formula  symmetry  system  experiment  theory  volume per atom [A^3/atom]
CdO  Fm-3m  +2% biaxial strain in the (001) plane  unstrained CdO (Fm-3m): volume = 12.95 Å³/atom (diffraction)  LDA  13